Cr2FeN [No. 194] was studied in r2SCAN, where its mean atomic volume equals 9.5 Å3/atom.

Experiment gives unstrained C4H4N8O2 (P21/c) a volume of 10.03 Å³/atom (153 K, diffraction). C4H4N8O2 [No. 14] (uniaxial [001] strain of +2.4%) was studied in rVV10, where its mean atomic volume equals 9.9 Å3/atom.

Within PET-OMat-S (machine-learned potential), CaScAl6 [No. 123] (ε_biax = +1.5% in the (001) plane) is found to have a mean atomic volume of 18.9 Å3/atom.

Within HSE06, TaCo2Cu [No. 225] is found to have a mean atomic volume of 12.1 Å3/atom.

SbGaS3 [No. 160] was studied in HSE06+D3, where its mean atomic volume equals 21.5 Å3/atom.

Within PET-MAD-S 1.6 (machine-learned potential), Ti2InN [No. 194] is found to have a mean atomic volume of 14.4 Å3/atom.

Within r2SCAN-L, SrAsH [R3m] (-1.5% biaxial strain in the (0001) plane) is found to have a mean atomic volume of 21.7 Å3/atom.

Within r2SCAN, Ba2HgSe2F2 [No. 115] is found to have a mean atomic volume of 25.1 Å3/atom.

In6GaAsP2Sb4 [Cm] was studied in PBEsol, where its mean atomic volume equals 29.9 Å3/atom.

Within PBEsol, WCo2 [Fd-3m] (no spin) is found to have a mean atomic volume of 11.6 Å3/atom.

Pt2AgSn4 [No. 166] was studied in r2SCAN, where its mean atomic volume equals 22.3 Å3/atom.

Within r2SCAN, HfSn2SiO8 [No. 25] is found to have a mean atomic volume of 11.1 Å3/atom.

Ta5WMo4 [No. 123] was studied in EAM (force field), where its mean atomic volume equals 16.7 Å3/atom.

Within PBEsol, Sc3PtGaAl2SnGe [Ima2] is found to have a mean atomic volume of 18.1 Å3/atom.

Y3PdZn2 [P4/mmm] was studied in r2SCAN, where its mean atomic volume equals 22.2 Å3/atom.

Within r2SCAN, Rb2TeO2F4 [No. 87] (uniaxial [100] strain of -2.25%) (remark: doubtful: two programs disagree under PBEsol) is found to have a mean atomic volume of 18.8 Å3/atom.

Within PET-MAD-S 1.6 (machine-learned potential), Ta16Cu2Au2AlGa3 [No. 97] is found to have a mean atomic volume of 16.9 Å3/atom.

Within PET-OMat-S (machine-learned potential), CeP5 [No. 11] is found to have a mean atomic volume of 19.6 Å3/atom.

Ti3Co2PtSi3 [No. 8] was studied in PBEsol, where its mean atomic volume equals 14.5 Å3/atom.

Within r2SCAN+rVV10, La3Hg2Sn4 [No. 12] is found to have a mean atomic volume of 29.1 Å3/atom.

Within HSE06, niobium hemicarbide [No. 164] (ε_biax = +2% in the (11-20) plane) is found to have a mean atomic volume of 14.3 Å3/atom.

Within MACE-MPA-0 (machine-learned potential), CaSc2Pt3 [No. 123] (uniaxial [001] strain of +3%) is found to have a mean atomic volume of 19.3 Å3/atom.

K2MgCoH6 [No. 164] (pressure: 5 GPa) was studied in HSE06, where its mean atomic volume equals 11.9 Å3/atom.

VMo2Si3C6 [No. 156] was studied in SevenNet-0 (machine-learned potential), where its mean atomic volume equals 11.3 Å3/atom.